Simulation summary

| formula | space group | case | lab value | functional | volume per atom [A^3/atom] |
|---|---|---|---|---|---|
| orthorhombic perovskite KNbO3 | - | ε_biax = -2.4% in the (001) plane | unstrained KNbO3 (Amm2): volume = 12.94 Å³/atom (diffraction) | revTPSS | 13 |
| ZrS | P4/nmm, tetragonal | ε_biax = -1% in the (001) plane | unstrained ZrS (P4/nmm): volume = 19.88 Å³/atom (diffraction) | PBEsol | 17 |
| Zn6TiO8 | Fm-3m, cubic | uniaxially strained by -1.5% along [111] | - | r²SCAN | 10 |
| Mg4BeSe2Te3 | Imm2, orthorhombic | - | - | PBEsol | 28 |
| HfSnS2Te2 | P3m1, trigonal | - | - | LDA | 25 |
| TlIn4I2Br3 | Imm2 | - | - | PET-MAD-S 1.6 (machine-learned potential) | 39 |
| Sn6STe5 | P-3m1, trigonal | under an applied pressure of 4 GPa | - | PET-OMat-S (machine-learned potential) | 29 |
| cadmoselite (CdSe) | - | - | volume = 28.05 Å³/atom (diffraction) | r²SCAN | 29 |
| MgPbSn4S6 | P2/m, monoclinic | - | - | PBEsol | 23 |
| NiCu2 | P-3m1, trigonal | - | - | SevenNet-l3i5 (machine-learned potential) | 11 |
| VPd2Pt | P4/mmm | - | - | SevenNet-0 (machine-learned potential) | 15 |
| Zn2TeS | Pmc21 | - | - | Stillinger-Weber (force field) | 24 |